layered hexagonal MgMoN2, biaxial ε∥ = +2.4%, (11-20) plane
functional: rMGGAC
calculated band gap: 0.9 eV

In2GaAl2N5 in I-4m2
functional: DD-r2SCANH+SOC
calculated band gap: 2.6 eV

NiWF6 in R-3
functional: r2SCAN+SOC
calculated band gap: 0.5 eV

Cs2SrZnI2Br4 in I4/mmm
functional: vdW-DF-cx
calculated band gap: 2.7 eV

La2Ir3Ga in R-3m
functional: HSE06
calculated band gap: 0.0 eV

MnAuGa in P63/mmc
functional: WC
calculated band gap: 0.0 eV

Zn5Se2Te3 in R3m
functional: HSE06
calculated band gap: 1.5 eV

Cd5Se3Te2 in R3m, +0.75% uniaxial deformation along [0001]
functional: PBEsol
remark: doubtful: the gap is so narrow that the bands may be crossed or inverted
calculated band gap: 0.1 eV
measured: CdSe0.6Te0.4 (hexagonal, P63mc): band gap = 1.55 eV (film, optical absorption)

TlMgInI2Br4 in C2
functional: DD-PBE0+SOC
calculated band gap: 3.5 eV

IrCo3Si4 in R3
functional: LDA
calculated band gap: 0.0 eV

VTaCSe2 in P3m1
functional: r2SCAN+SOC
calculated band gap: 0.0 eV

half-Heusler TiIrAs in F-43m, -1% biaxial strain in the (001) plane
functional: PBE0
calculated band gap: 2.3 eV

Ta2Si in I4/mcm, +2.4% uniaxial strain along [100]
functional: r²SCAN
calculated band gap: 0.0 eV
measured: unstrained Ta2Si (I4/mcm): band gap = 0 eV (metallic, no gap)

RbNiSe2 in I-4m2
functional: HSE06
calculated band gap: 0.0 eV

hexagonal CdS
functional: HSE06
calculated band gap: 2.0 eV
measured: band gap = 2.42 eV (wurtzite, at Γ)

CdGaSbTe in R3m, biaxial ε∥ = +2.25%, (0001) plane
functional: HSE06
calculated band gap: 0.3 eV

Sc6Sn2O in Fm-3m
functional: mBEEF
calculated band gap: 0.0 eV

CdZn3SeTe3 in R3m, at a pressure of 2 GPa
functional: WC
calculated band gap: 1.0 eV

Sn2SSe in I41/amd, at a pressure of 2 GPa
functional: HSE03
calculated band gap: 0.0 eV

Cd3In3Bi3SeS2 in Cm
functional: BEEF-vdW
calculated band gap: 0.0 eV

Al3B2As5 in Imm2, biaxial ε∥ = -3%, (100) plane
functional: mBJ
calculated band gap: 1.2 eV

NbW in Pmm2
functional: rev-vdW-DF2
calculated band gap: 0.0 eV

LuTaSe4 in P2/c, -3% uniaxial strain along [010]
functional: HSE06
calculated band gap: 1.2 eV

Al2PSb in P3m1, at 2 GPa
functional: HSE06
calculated band gap: 1.0 eV

LiPd2Cu9 in P-3m1
functional: HSE06
calculated band gap: 0.0 eV

LuHBrI in P63mc
functional: HSE06+D3
calculated band gap: 4.1 eV

In2AsN in P4/mmm, at a pressure of 6 GPa
functional: PBEsol
calculated band gap: 0.0 eV

CaCd2ZnSe4 in R3m
functional: DD-r2SCANH
calculated band gap: 2.3 eV

CsK2InCl4 in P2/m, on the lattice of RbK2InCl4
functional: HSE06
calculated band gap: 4.3 eV

HfZrO4 in Pmn21
functional: mBJ
calculated band gap: 4.3 eV

wurtzite InAs in P63mc, +0.8% uniaxial deformation along [0001]
functional: r²SCAN
remark: doubtful: the gap is so narrow that the bands may be crossed or inverted
calculated band gap: 0.1 eV
measured: InAs (wurtzite, P63mc): band gap = 0.44 eV (nanostructure, 300 K, polarized photocurrent spectroscopy)

Al5Ge3 in P1
functional: HISS+SOC
remark: doubtful: it relaxed to a cell whose proportions differ from the given one's by over 8%
calculated band gap: 0.0 eV